First-principles data

CsRb3I4 (Pm-3m) was studied in PET-OMAD-S (machine-learned potential), where its bulk modulus equals 9 GPa. Within GGA-PBEsol, RuIr (P4/mmm) (on the lattice of NbIr) is found to have a bulk modulus of 180 GPa. Experiment gives NaN3 (C2/m) a bulk modulus of 17.56 GPa (equation of state). sodium azide (NaN3) (R-3m) was studied in SevenNet-0 (machine-learned potential), where its bulk modulus equals 27 GPa. TaIrCo2 (P4/mmm) was studied in GGA-PBEsol, where its bulk modulus equals 298 GPa. Within PET-MAD-S 1.6 (machine-learned potential), TiHfCAs (P3m1) is found to have a bulk modulus of 147 GPa. Within GGA-PBEsol, VTaC2 (P-6m2) is found to have a bulk modulus of 259 GPa. Within PET-OMAD-S (machine-learned potential), SnSi2 (P3m1) is found to have a bulk modulus of 65 GPa. Within r²SCAN, Ta3HfC4 (P4/mmm) is found to have a bulk modulus of 315 GPa. VWCN (R3m) was studied in PET-MAD-S 1.6 (machine-learned potential), where its bulk modulus equals 274 GPa. Within GGA-PBEsol, Hf2CN (P4/mmm) is found to have a bulk modulus of 274 GPa. HfV3N4 (P4/mmm) was studied in r²SCAN, where its bulk modulus equals 288 GPa. ScAlN2 (R3m) (+0.5% uniaxial strain along [1-100]) was studied in GGA-PBEsol, where its bulk modulus equals 165 GPa. Experimentally, ZnSe (F-43m) has a bulk modulus of 62 GPa (zincblende, ultrasonic). Within GGA-PBEsol, zinc-blende ZnSe (F-43m) is found to have a bulk modulus of 65 GPa. When LaP (Fm-3m) is measured, the bulk modulus is 67 GPa. rock salt lanthanum phosphide was studied in GGA-PBEsol, where its bulk modulus equals 78 GPa. Within GGA-PBEsol, Sr5Pb3 (I4/mmm) is found to have a bulk modulus of 25 GPa. Within GGA-PBEsol, GaAlN2 (R3m) (-1% uniaxial strain along [1-100]) is found to have a bulk modulus of 199 GPa.